Calculated properties

Within PET-MAD-S 1.6 (machine-learned potential), Th3P4-type Hf3N4 (-2% isotropic strain within the (111) plane) is found to have a volume per atom of 10.6 Å³/atom. In experiments on unstrained Hf3N4 (I-43d), the volume is 10.75 Å³/atom (diffraction). NiFe3B4 [Pm] (+0.8% isotropic strain within the (010) plane) was studied in PBE, where its volume per atom equals 8.1 Å³/atom. Within PBE, wurtzite BP [P63mc] (-1% biaxial strain in the (0001) plane) is found to have a volume per atom of 11.5 Å³/atom. Experimentally, unstrained BP (F-43m) has a volume of 11.68 Å³/atom (diffraction). C14 TiZn2 [P63/mmc] (+1.5% biaxial strain in the (0001) plane) was studied in BLYP, where its volume per atom equals 15.6 Å³/atom. Experimentally, unstrained TiZn2 (P63/mmc) has a volume of 15.19 Å³/atom (diffraction).